r2SCAN meta-GGA gives CuO [P42/mmc] a volume per atom of 10.8 Å^3/atom. Measurements on CuO (C2/c) find a volume of 10.11 Å³/atom (diffraction).
SevenNet-0 (machine-learned potential) gives AlN7Y6 [C2/m] an enthalpy of formation of -1.56 eV/atom.
DFT-LDA gives c-O2Zr (remark: doubtful: it includes the strain energy of another functional's geometry) a relative energy E_rel (reference: P21/c structure) of 30.55 meV atom⁻¹.
DFT (PBE) predicts that AsAuK2 [Cmcm] (+2% biaxial strain parallel to (001), zero out-of-plane strain) has an average electron effective mass of 0.29 mₑ.
SevenNet-0 (machine-learned potential) predicts that Ba3ZrNb2O9 [Cmmm] has a volume per atom of 14.7 Å^3/atom.
mBJ predicts that BaHf2O6Pb [I4mm] has an average electron effective mass of 0.51 mₑ.
r2SCAN meta-GGA gives SiV [Fm-3m] a volume per atom of 14.5 Å^3/atom.
PET-OMat-S (machine-learned potential) gives O4TaTi [Pmn21] a volume per atom of 11.5 Å^3/atom.
TPSS predicts that LaNbO6Sr2 [Amm2] has a computed band-gap energy of 2.19 eV.
DFT (PBEsol) gives wurtzite AsGa a volume per atom of 23.2 Å^3/atom. Experimentally, AsGa (F-43m) has a volume of 22.59 Å³/atom (diffraction).
DFT (PBE) gives DyHo2Mn [Pnma] a cell parameter a of 7.135 Å, a cell length b of 9.394 Å and a c-axis lattice parameter of 6.287 Å.
DFT (PBE) predicts that BaO6PbTi2 [Pmm2] (remark: doubtful) has an average electron effective mass of 0.86 mₑ.
r2SCAN+D3(BJ)-ATM gives GaInPSb [R3m] (-0.5% (0001) biaxial strain) a volume per atom of 26.8 Å^3/atom.
SevenNet-l3i5 (machine-learned potential) predicts that ordered Hf0.25Ti0.75O2 [I-42m] has a volume per atom of 10.4 Å^3/atom.
DFT (PBE) predicts that CoPt [R-3m] (fixed RuCo cell) has a net magnetic moment μ of 0.00 Bohr magnetons per atom. Measurements on unstrained CoPt (L1_0, P4/mmm) find a saturation moment per atom of 0.95 μB (sample only partially ordered, neutron diffraction).
DFT (PBEsol) gives R8 Si [R-3] (+1% biaxial strain parallel to (0001), zero out-of-plane strain) a computed band-gap energy of 0.00 eV. In experiments on unstrained Si (phase not stated), the band gap is 1.12 eV (298 K, indirect, bulk).
r2SCAN+rVV10 gives In2N3Y [P-3m1] an average electron effective mass of 0.15 mₑ.
DFT (PBE) predicts that PtSi3Ti4 [Pm] ([001] axis strained uniaxially by -3%) has a cell parameter a of 5.101 Å, a cell length b of 3.759 Å, a c-axis lattice parameter of 6.486 Å, a ρ_calc of 6.287 g cm⁻³, a mean distance to the closest neighbouring atom of 2.521 Å and a shortest bond length from Pt to its first coordination sphere of 2.451 Å.
DFT (PBEsol) gives MoIrSe2Te2 [P2/m] a density of states within about 0.2 eV of the Fermi energy of 0.412 states/eV per atom, an electron spin polarization in an energy window around EF of 18.17 % and a largest atomic spin magnetic moment of 0.716 μ_B.
GW (G₀W₀@PBE) gives alpha-GeSe [Pnma] a computed band-gap energy of 0.93 eV. As measured, it has a band gap of 1.0 eV (single crystal, optical absorption).
MACE-MPA-0 (machine-learned potential) predicts that MnTe2Zr6 [P-62m] has a volume per atom of 21.3 Å^3/atom.
PBE+D3(BJ) gives Bi3S3SbTe3 [R3m] (remark: doubtful: the k-points may have missed a band edge, or a crossing of bands) a hole effective mass (harmonic mean over directions) of 0.372 mₑ.
DFT (PBEsol) predicts that BaSrRuO4 [I4mm] (+1% biaxial strain in the (001) plane) has a density of states within about 0.2 eV of the Fermi energy of 0.569 states/eV per atom, an energy relative to the unstrained structure of 2.662 meV atom⁻¹ and a mean in-plane stress σ∥ (positive = tensile) of 2.997 GPa.
DFT (PBE) gives AuZr3 [Pm-3n] (fixed Ta3Au cell) a density of states within about 0.2 eV of the Fermi energy of 0.928 states/eV per atom.
DFT (PBEsol) predicts that a two-dimensional (2D) nanosheet of BiSbSeTe2 (+1.5% equibiaxial in-plane strain) (remark: doubtful) has a valence band maximum below the vacuum level of 5.34 eV.
PET-OMat-S (machine-learned potential) predicts that Co2Fe3Mn [P-3m1] (+1.5% (0001) biaxial strain) has a volume per atom of 11.5 Å^3/atom.
DFT (PBEsol) gives Pb5Se3Te2 [C2/m] (-0.5% biaxial strain in the (001) plane) an energy relative to the unstrained structure of 0.466 meV atom⁻¹ and a mean in-plane stress σ∥ (positive = tensile) of -0.476 GPa.
SevenNet-0+D3(BJ) (machine-learned potential) gives ordered GaTe0.5Se0.5 [R3m] (-2% (0001) biaxial strain) an energy relative to the unstrained structure of 5.195 meV atom⁻¹ and a mean in-plane stress σ∥ (positive = tensile) of -1.579 GPa.
SevenNet-0 (machine-learned potential) predicts that TiO2(B) [C2/m] (-2% biaxial strain in the (001) plane) has an energy relative to the unstrained structure of 9.453 meV atom⁻¹ and a mean in-plane stress σ∥ (positive = tensile) of -6.237 GPa.
vdW-DF2 gives O4ScTa [I-4m2] an enthalpy of formation of -3.54 eV/atom.
PBE+U predicts that CrF8Rb2V [P2/c] has an enthalpy of formation of -3.16 eV/atom.
DFT (PBE) predicts that Bi2FeO6Ru [R3] ([0001] axis strained uniaxially by +1.6%) has a cell parameter a of 5.640 Å, a c-axis lattice parameter of 14.11 Å, a ρ_calc of 8.596 g cm⁻³, a mean distance to the closest neighbouring atom of 2.087 Å, a shortest bond length from Ru to its first coordination sphere of 2.051 Å and a longest Ru bond length in the first coordination shell of 2.051 Å.